First-principles data

- AlIn2B2N5 in Cm, monoclinic: PET-MAD-S 1.6 (machine-learned potential) E_form -0.48 eV per atom
- lanthanum ferrite in R-3c, rhombohedral: DFT (LDA) (remark: doubtful: it includes the strain energy of another functional's geometry) E_form -2.80 eV per atom; vs experimental value: LaFeO3 (Pnma): formation enthalpy -1351 kJ/mol (compiled experimental thermochemistry)
- GeBiGaTe4, free-standing 2D crystal: DFT (r2SCAN) E_form -0.14 eV per atom
- In5AgCu in I4mm: hybrid DFT (HSE06) E_form 0.02 eV per atom
- WTaS3Se in P3m1, trigonal: optB86b-vdW (remark: doubtful: it includes the strain energy of another functional's geometry) E_form -0.99 eV per atom
- Ni6Pt2LaCaB2 in P6/mmm, hexagonal: vdW-DF (remark: doubtful: it includes the strain energy of another functional's geometry) E_form -0.53 eV per atom
- titanium diselenide in R-3m, rhombohedral: TPSS (remark: doubtful: it includes the strain energy of another functional's geometry) E_form -1.17 eV per atom
- SnCo in P21/c, monoclinic: hybrid DFT (HSE06) (remark: doubtful: it includes the strain energy of another functional's geometry) E_form 0.41 eV per atom; vs experimental value: SnCo (P6/mmm): formation enthalpy -7 kcal/mol (298 K)
- Zr2HfSSe5 in P3m1, trigonal: DFT (LDA) (remark: doubtful: it includes the strain energy of another functional's geometry) E_form -1.38 eV per atom
- ScHBrI in P3m1, trigonal: rev-vdW-DF2 E_form -1.40 eV per atom
- ordered HfSi0.5Ge0.5 in Pmmm, orthorhombic: DFT (r2SCAN) E_form -0.46 eV per atom
- Cu8RhCoPt4 in P2/m, monoclinic: DFT (PBEsol) E_form -0.04 eV per atom